BaV4O9 (P2/c): calculated and measured properties

### Volume
| source | value | notes |
|---|---|---|
| r²SCANh | 11.94 Å³/atom | calculated |
| HSE06 hybrid DFT | 12.12 Å³/atom | calculated |
| r²SCAN+U | 12.02 Å³/atom | calculated |
| experiment | 11.67 Å³/atom | 150 K, diffraction |